compound & space group & case & theory & remark & result & observed \\
\hline
Pb2SSe & - & sheet & DFT-r2SCAN & doubtful & ionization potential (IP) 4.56 eV & - \\
ordered GaAs$_{0.5}$Sb$_{0.5}$ & Pmm2, orthorhombic & - & DFT-r2SCAN & - & calculated electronic band gap 0.35 eV & GaAs0.5Sb0.5 (alloy, F-43m): band gap = 0.81 eV \\
ZrMoS$_4$ & P$\bar{6}$m2, hexagonal & - & rev-vdW-DF2 & doubtful & electronic density of states near the Fermi level (within about 0.2 eV) 0.169 states/eV per atom & - \\
ordered Mg$_{0.5}$Cd$_{0.5}$Te & P$\bar{4}$m2, tetragonal & -2.4% uniaxial strain along [001], other dimensions held & HSE06@PBE & - & calculated minimum direct band gap 2.159 eV & - \\
KNi2Se2 & I4/mmm & -2% biaxial strain in the (001) plane & DFT-PBEsol & - & (001) out-of-plane strain 2.983 % & - \\
Ba$_2$SbNbTe$_6$ & P$\bar{3}$m1, trigonal & at 3 GPa & DFT-r2SCAN & - & calculated electronic band gap 0.00 eV & - \\
Ni$_2$GaAs & Pmc2$_1$, orthorhombic & - & vdW-DF-C09 & - & electronic density of states near the Fermi level (within about 0.2 eV) 0.379 states/eV per atom & - \\
sodium ferrite (NaFeO$_2$) & C2/m, monoclinic & - & vdW-DF & - & magnetic moment 0.00 μ_B/atom & NaFeO2 (R-3m): saturation moment per atom = 1.25 μB (in a saturating field, pulsed-field magnetization to 25 T) \\
InLiO & P4/mmm & -0.75% biaxial strain in the (001) plane & SevenNet-l3i5 (machine-learned potential) & - & lowest zone-center optical phonon frequency (negative if imaginary) 127.0 1/cm & - \\
Cs$_2$Sn$_2$Br$_3$I$_3$ & Pmmm, orthorhombic & - & DFT (LDA) & - & V/N 41.1 Å³ per atom & - \\
silicon carbide (SiC) & R$\bar{3}$m, rhombohedral & +0.8% uniaxial strain along [11-20] & AM05 & - & calculated minimum direct band gap 1.762 eV & unstrained SiC (cubic, F-43m): smallest direct gap = 6.0 eV (300 K) \\
ScNbS$_4$ & P2/m, monoclinic & - & PBE+D3(BJ) & - & minimum distance from Sc to its nearest neighbors 2.525 angstrom; maximum distance from Sc to its first-shell neighbors 2.559 angstrom & - \\
LaBiAl$_2$O$_6$ & P4/nbm, tetragonal & - & DFT-PBEsol & - & CBM effective mass 0.60 mₑ & - \\
Sc$_2$PCl$_2$I & - & two-dimensional crystal, -1.5% biaxial strain in its plane & DFT-PBEsol & - & calculated electronic band gap 0.75 eV & - \\
TiSnSe$_4$ & Imma, orthorhombic & -2.25% biaxial strain in the (001) plane & DFT-PBE & - & calculated electronic band gap 0.00 eV & - \\
ordered Sn$_{0.2}$Ge$_{0.4}$Si$_{0.4}$ & R3m, rhombohedral & -3.6% biaxial strain in the (0001) plane & DFT-PBE & doubtful: this method may have relaxed the cell to another structure than the given one & unit-cell edge length c 54.13 angstrom; density 4.413 g/cm3; mean nearest-neighbour distance 2.469 angstrom; minimum distance from Sn to its nearest neighbors 2.678 angstrom; maximum distance from Sn to its first-shell neighbors 3.028 angstrom; (0001) out-of-plane strain 5.856 % & - \\
ordered W$_{0.75}$Mo$_{0.25}$ & P2/m, monoclinic & - & PW91 & - & electronic density of states near the Fermi level (within about 0.4 eV) 0.536 states/eV per atom & - \\
Fe$_2$Au$_3$Ni$_3$ & P$\bar{4}$m2, tetragonal & - & EAM (force field) & - & stiffness matrix element C44 58.27 GPa; Poisson's ratio (Voigt–Reuss–Hill average) 0.376; polycrystalline longitudinal sound velocity 3.699 km s⁻¹; isotropic aggregate V$_S$ 1.649 km s⁻¹; Debye temperature from elastic constants 233.2 K & - \\
LaPd$_3$Se$_4$ & Pm$\bar{3}$n, cubic & - & PET-MAD-S 1.6 (machine-learned potential) & - & ΔE$_f$ -0.99 eV/atom & - \\
cubic perovskite cesium cadmium fluoride & Pm$\bar{3}$m, cubic & - & PET-OMat-S (machine-learned potential) & - & polycrystalline longitudinal sound velocity 4.007 km s⁻¹; isotropic aggregate V$_S$ 2.121 km s⁻¹; Debye temperature from elastic constants 264.6 K & longitudinal speed of sound = 4.226 km/s (cubic perovskite, 298 K, Hill average of single-crystal elastic constants, ultrasonic pulse), Debye temperature = 284.2 K (perovskite (cubic), 298 K, from elastic constants, from room-temperature elastic constants, Hill average) \\
WSeTe & - & two-dimensional crystal & DFT-HSE06 & - & calculated electronic band gap 1.94 eV & - \\
Hf$_4$N$_3$ & I4/mmm, tetragonal & +1% biaxial strain in the (001) plane & vdW-DF-cx & - & electronic density of states near the Fermi level (within about 0.2 eV) 0.466 states/eV per atom & - \\
HfCl4 & P2/c & - & PBE+D3(BJ) & doubtful & V/N 27.3 Å³ per atom & volume = 27.35 Å³/atom (diffraction) \\
Fe3NiAs4 & Pm & - & DFT-PBEsol & - & density 8.350 g/cm3; mean nearest-neighbour distance 2.302 angstrom; a-axis length 5.214 angstrom; lattice parameter b 3.434 angstrom; unit-cell edge length c 5.842 angstrom; β (conventional cell) 90.23 deg & - \\